How well do first-principles methods describe LaCo2B2 (I4/mmm)?

Resistivity at 300 K
- calculated, r2SCAN meta-GGA: 23.36 μΩ cm
- calculated, DFT (PBEsol): 20.63 μΩ cm
- lab: 70 μΩ cm (polycrystal, 300 K, DC four-probe)

Lattice constant c
- calculated, DFT (PBEsol): 10.13 Å
- calculated, r2SCAN meta-GGA: 10.26 Å
- calculated, DFT (PBE): 10.25 Å
- lab: 10.225 Å (298 K)
- lab: 10.2 Å (polycrystal, powder X-ray diffraction)

Band gap
- calculated, revTPSS: 0.00 eV
- calculated, HSE06 hybrid DFT: 0.00 eV
- calculated, DFT (PBE): 0.00 eV
- calculated, SG4: 0.00 eV
- calculated, OFR2: 0.00 eV
- calculated, r2SCAN+SOC: 0.00 eV
- calculated, BEEF-vdW: 0.00 eV
- calculated, DFT-LDA: 0.00 eV
- calculated, optB88-vdW: 0.00 eV
- calculated, SCAN: 0.00 eV
- calculated, r2SCAN meta-GGA: 0.00 eV
- calculated, DFT (PBEsol): 0.00 eV
- calculated, vdW-DF2: 0.00 eV
- calculated, WC: 0.00 eV
- lab: 0 eV (metallic, no gap)

Lattice constant a
- calculated, DFT (PBEsol): 3.559 Å
- calculated, r2SCAN meta-GGA: 3.583 Å
- calculated, DFT (PBE): 3.597 Å
- lab: 3.611 Å (300 K, synchrotron powder XRD)
- lab: 3.616 Å (powder, X-ray diffraction)
- lab: 3.61 Å (polycrystal, powder X-ray diffraction)